Within DFT-LDA, N (P63/mmc) (+1% biaxial strain in the (0001) plane) is found to have an orientationally averaged effective hole mass (harmonic average) of 2.430 m_0, an E_strained − E_unstrained of -0.069 meV per atom and a mean biaxial stress (tension positive) of 0.060 GPa. Within BLYP+D3, Bi2SrO4 (C2/m, no. 12) (-3% biaxial strain in the (100) plane) (remark: doubtful) is found to have a me* of 0.50 m_0. ZnAu2SiSe4 (Pmn21, no. 31) (-3% uniaxial strain along [001]) was studied in r2SCAN meta-GGA (remark: doubtful), where its me* equals 0.39 m_0. Within DFT (PBEsol), GaFeO3 (P63/mmc, no. 194) is found to have a net magnetization of 0.99 μ_B/atom. When GaFeO3 (orthorhombic Pc2_1n, Pna21) is measured, the saturation moment per atom is 0.09 μB (ceramic, 5 K, vibrating sample magnetometry). Ga7Pt2Sc (I4/mmm, no. 139) was studied in DFT (PBEsol), where its density of states within about 0.2 eV of the Fermi energy equals 0.271 states/eV per atom. Within HSE06 hybrid DFT, AlGa4As2Sb3 (Imm2, no. 44) (-2% biaxial strain in the (100) plane) is found to have a calculated minimum direct band gap of 0.919 eV, an E_strained − E_unstrained of 9.409 meV per atom and a mean biaxial stress (tension positive) of -2.799 GPa. Within r2SCAN meta-GGA, Al3Ga4Sb4As3 (Imm2, no. 44) is found to have a cell parameter a of 4.218 Å, a cell parameter along the b axis of 4.221 Å, a cell length c of 41.50 Å, a volumetric mass density of 4.817 g/cm³ and a mean NN distance of 2.561 Å. Zr6CN5 (C2/m) was studied in r2SCAN meta-GGA, where its calculated electronic band gap equals 0.00 eV. CuMnCeGe2 (I-4m2, no. 119) was studied in TM, where its net magnetization equals 0.76 μ_B/atom. Within DFT (PBEsol), SrSbAsO6 (P-31m, no. 162) is found to have an extinction coefficient k at 193 nm of 0.234, a long-wavelength index of refraction (isotropic average) of 1.888 and an extraordinary minus ordinary refractive index of -0.196. Within MACE-MPA-0 (machine-learned potential), ZnRu3Zr8 (P4/mmm, no. 123) is found to have a Voigt–Reuss–Hill shear modulus of 48.53 GPa, a Young's modulus E in the Hill approximation of 130.7 GPa, an elastic modulus C11 of 225.3 GPa, an elastic modulus C12 of 98.99 GPa, an elastic modulus C13 of 110.5 GPa and an elastic modulus C33 of 189.2 GPa. Within HSE06 hybrid DFT, CdGePSb (I212121, no. 24) is found to have a calculated minimum direct band gap of 0.512 eV. FeCaSi2 (Cmcm, no. 63) (at 7.5 GPa) was studied in DFT (PBEsol), where its maximum distance from Fe to its first-shell neighbors equals 2.302 Å and its volume strain εV equals -6.795 %. HfTa2Sr3O9 (P-3m1, no. 164) was studied in DFT (PBEsol), where its frequency of the lowest Γ-point optical mode (negative values denote imaginary frequencies) equals 69.31 cm⁻¹. Within PBEsol+DMFT, Pd4RuFe5 (Cmmm, no. 65) (-3% biaxial strain in the (100) plane) is found to have a maximum long-time d-shell magnetic moment in the paramagnetic phase of 2.630 Bohr magnetons and a maximum instantaneous local moment of a d shell of 2.822 Bohr magnetons. Al2Ca3P4 (C2/c, no. 15) was studied in r2SCAN0, where its calculated minimum direct band gap equals 2.786 eV. Within DFT (PBEsol), Hg2Zn6SeSTe6 (Cm) is found to have a ΔEf of -0.36 eV atom⁻¹. FeLa2Te (R-3m, no. 166) (on the lattice of La2GaTe) was studied in r2SCAN meta-GGA, where its calculated electronic band gap equals 0.00 eV. Within r2SCAN+rVV10, Al4CoCu2 (P4/mmm, no. 123) is found to have a cell volume per atom of 13.5 Å³ per atom. ZnTe (P6422, no. 181) (-1% biaxial strain in the (10-10) plane) was studied in DFT (PBEsol), where its me* equals 0.06 m_0. Experimentally, unstrained ZnTe (F-43m) has an electron mass of 0.12 m_e (average weighted mass). In3Al3P2As4 (P3m1) was studied in MS1, where its median energy of optical excitations equals 4.442 eV. Within AM05, AlV2N (P63/mmc, no. 194) (on the lattice of Ti2AlN) is found to have a calculated electronic band gap of 0.00 eV. C6H3F3 (C2/c, no. 15) (at 1.5 GPa) was studied in r2SCAN+D3(BJ), where its cell parameter a equals 7.773 Å, its cell parameter along the b axis equals 10.62 Å, its cell length c equals 6.570 Å, its volumetric mass density equals 1.891 g/cm³, its mean NN distance equals 1.208 Å and its d_min(H–first shell) equals 1.077 Å. As measured, C6H3F3 (C2/c) has a = 7.424, b = 11.59, c = 7.047 Å (single crystal, 233 K, single-crystal X-ray diffraction, on the paper's own axes). Within DFT-LDA, MnTa2Se4 (C2/m, no. 12) (spins up-up-down) is found to have a calculated electronic band gap of 0.00 eV.